Crystal & Space group & Case & measured & Method & Remark & Result \\
\hline
GeSi & Pmna & - & - & DFT-PBEsol & doubtful & CBM effective mass 0.26 m_e \\
AlBN2 & P-4m2 & +2% biaxial strain in the (100) plane, other dimensions held & - & DFT (r2SCAN) & - & strain energy 13.80 meV per atom; average in-plane stress (σxx + σyy)/2 (tensile > 0) 13.37 GPa \\
LaCuOSe (lanthanum copper oxyselenide) & P4/nmm & +1% uniaxial strain along [100] & unstrained LaCuOSe (P4/nmm): band gap 2.82 eV & WC & - & calculated Eg^dir 1.416 eV \\
AgMo2Pt & Pmm2 & +1% uniaxial strain along [001] & - & PET-OMAD-S (machine-learned potential) & - & strain energy 1.373 meV per atom; uniaxial stress (tension positive) 2.901 GPa \\
ZrTiSe4 & P-3m1 & - & - & PBE+D3(BJ) & - & calculated density 5.633 g/cm3; average nearest-neighbor distance 2.617 Å; unit-cell parameter a 3.616 Å; cell length c 11.84 Å; ⟨d⟩ from the Se site to its 3 NNs 2.617 Å \\
Cd3Pt3Sn2 & Pm & -1% biaxial strain in the (001) plane & - & DFT-PBEsol & doubtful & strain energy 1.230 meV per atom \\
AlGaP2 & P-4m2 & -1.6% biaxial strain in the (100) plane & - & DFT-PBEsol & - & harmonic mean of the directional hole effective masses 0.283 m_e; strain energy 6.066 meV per atom; average in-plane stress (σxx + σyy)/2 (tensile > 0) -2.943 GPa \\
Ba3O9SnTi2 & P4/mmm & - & - & PBE0 & - & calculated Eg^dir 3.996 eV \\
MgGeNBi & P3m1 & - & - & DFT (r2SCAN) & - & formation enthalpy -0.08 eV per atom \\
LaPt2Zn & P63/mmc & on the lattice of LaNi2Zn & - & DFT-PBEsol & - & average nearest-neighbor distance 2.617 Å; ⟨d⟩ from the Pt site to its 7 NNs 2.560 Å \\
ScInAlN3 & Imm2 & -1.5% uniaxial strain along [001], other dimensions held & - & DFT-PBE & - & strain energy 3.151 meV per atom; uniaxial stress (tension positive) -6.171 GPa \\
HfN3TaZr & P3m1 & - & - & LAK & doubtful: it includes the strain energy of another functional's geometry & formation enthalpy -1.47 eV per atom \\